Simulation summary

MS-PBEl run on face-centered cubic Ru finished: atomic volume = 13.5 Å3/atom [lab value: Ru (P63/mmc): volume 13.57 Å³/atom (diffraction)]
PET-OMat-S+D3(BJ) (machine-learned potential) run on In3Sc4N7 (I4/mmm, #139), I4/mmm ordering, 57% unlike pairs finished: bulk modulus K = 186 GPa
PBEsol+D3 run on C4H9N7 (P21/m, #11), at 2 GPa finished: calculated band gap = 4.77 eV
DFT (r2SCAN) run on W3MoN4 (Pmm2) finished: atomic volume = 10.2 Å3/atom
AM05 run on Co3Ti2Ge (P63/mmc, #194) finished: near-Fermi-level density of states (DOS, window half-width ≈ 0.4 eV) = 1.167 states/eV per atom
hybrid DFT (HSE06) run on Ag2CdSnTeS2Se (Cm), +2.4% uniaxial strain along [010] finished: atomic volume = 28.0 Å3/atom
hybrid DFT (HSE06) run on Nb2Ta2CN (P3m1, #156) finished: calculated band gap = 0.00 eV
DFT (PBEsol) run on Y2FeC2 (C2/m) finished: shortest C nearest-neighbour distance = 1.847 Å, longest C bond length in the first coordination shell = 1.879 Å
DFT (r2SCAN) run on Al5NAs2Sb2 (Cm), at 1 GPa finished: atomic volume = 22.7 Å3/atom
DFT (r2SCAN) run on Cu4AgCo3 (Cm, #8), +2.25% shear deformation between [100] and [010] finished: near-Fermi-level density of states (DOS, window half-width ≈ 0.2 eV) = 0.501 states/eV per atom, spin polarisation in the vicinity of the Fermi level = -44.02 %, maximum spin magnetic moment on a single atom = 1.954 μB, strain energy = 0.466 meV per atom, shearing stress = 0.543 GPa
DFT (PBEsol) run on ZrPbO3 (R-3, #148), +1.5% axial strain along [0001] at fixed cross-section (remark: doubtful: it relaxed to a cell whose proportions differ from the given one's by over 8%) finished: calculated minimum direct energy gap = 3.306 eV
PBEsol+DMFT run on Al3PtNi2 (P3m1, #156), (10-10) biaxial strain, ε = +0.5% finished: largest long-lived d-shell local moment in the paramagnetic state = 0.106 μB, largest instantaneous d-shell magnetic moment = 0.983 μB, quasiparticle mass enhancement factor m*/m_b = 1.216
DFT (LDA) run on BeCdHgS3 (P3m1) finished: m_e* = 0.13 mₑ
PBEsol+SOC run on NiCo5 (Cmmm, #65), +1.6% uniaxial strain parallel to [100] finished: near-Fermi-level density of states (DOS, window half-width ≈ 0.2 eV) = 1.155 states/eV per atom, maximum spin magnetic moment on a single atom = 1.674 μB, maximum absolute local orbital moment = 0.074 μB
SevenNet-l3i5 (machine-learned potential) run on Al2Ta5C3 (R-3m, #166) finished: ΔE_f = -0.59 eV/atom
DFT (r2SCAN) run on ZrCu2BeS4 (C2, #5) finished: energy difference ΔE with respect to the I-42m ordered configuration = -3.089 meV per atom
DFT (r2SCAN) run on Nb3ZrSi2 (Fmm2, #42), (010) biaxial strain, ε = +2% finished: longest Nb bond length in the first coordination shell = 3.416 Å, lattice strain perpendicular to the (010) planes = -1.274 %
MGGAC run on InCuNi2 (P4/mmm, #123) (remark: doubtful) finished: mean carrier speed at the Fermi energy = 4.244 10⁵ m/s
HSE06+D3(BJ) run on GeBi6Te10 (R-3m, #166), (0001) biaxial strain, ε = -1.2% finished: calculated band gap = 1.06 eV
DFT (r2SCAN) run on InBa (Pm-3m, #221) finished: atomic volume = 38.8 Å3/atom
r2SCAN-L run on ordered Cs1.5K1.5Bi (P3m1, #156), constrained to the Cs3Rb3Bi2 lattice (remark: doubtful: the gap is so narrow that the bands may be crossed or inverted) finished: calculated band gap = 0.12 eV
DFT (r2SCAN) run on double perovskite Cs2NaScCl6 (Fm-3m) (remark: doubtful) finished: directional harmonic mean hole mass ⟨1/m_h*⟩⁻¹ = 1.776 mₑ
DFT (r2SCAN) run on Ga2ZnAg2S5 (Cm, #8) finished: calculated minimum direct energy gap = 0.993 eV
rev-vdW-DF2 run on Pt2SnSSe5 (P3m1, #156), (0001) biaxial strain, ε = -3.6% finished: strain energy = 26.66 meV per atom, mean in-plane stress (negative in compression) = -5.431 GPa
MACE-MPA-0 (machine-learned potential) run on Al5In2As6P (R3m, #160) finished: lowest Γ-point phonon frequency excluding acoustic modes (imaginary reported as negative) = 30.40 1/cm
PET-MAD-S 1.6 (machine-learned potential) run on InLaMg2Si (I4mm, #107) finished: C44 = 40.60 GPa, Poisson's ratio (Hill) = 0.245, v_L (polycrystal) = 4.901 km/s, speed of sound (shear waves, polycrystal) = 2.849 km/s, θ_D from elastic constants = 327.9 K
r2SCAN+rVV10 run on beta-SnSe (Cmcm), at 2 GPa finished: a-axis length = 4.204 Å, b-axis lattice constant = 11.52 Å, c = 4.166 Å, ρ = 6.507 g cm⁻³, mean nearest-neighbour distance = 2.699 Å, shortest Se nearest-neighbour distance = 2.699 Å [lab value: SnSe (Pnma) at ambient pressure: density 6.18 g/cm³ (theoretical (fully dense) density)]
DFT (LDA) run on Hg5MgS2Te4 (P3m1, #156), +2.4% (0001) biaxial strain, out-of-plane dimension fixed finished: strain energy = 11.15 meV per atom, mean in-plane stress (negative in compression) = 2.394 GPa
DFT (r2SCAN) run on CaB4O7 (Cmcm, #63) finished: a-axis length = 11.04 Å, b-axis lattice constant = 6.921 Å, c = 5.212 Å, ρ = 3.258 g cm⁻³, mean nearest-neighbour distance = 1.522 Å, shortest B nearest-neighbour distance = 1.412 Å
hybrid DFT (HSE06) run on HfMg2GeO6 (R3, #146), +3.6% uniaxial strain parallel to [0001] finished: calculated band gap = 5.73 eV
HLE17 run on CFN (Pmmn, #59) (remark: doubtful) finished: directional harmonic mean hole mass ⟨1/m_h*⟩⁻¹ = 3.397 mₑ
HISS+SOC run on ZnCo2W (P4/mmm, #123), (001) biaxial strain, ε = -2.4% finished: calculated band gap = 0.00 eV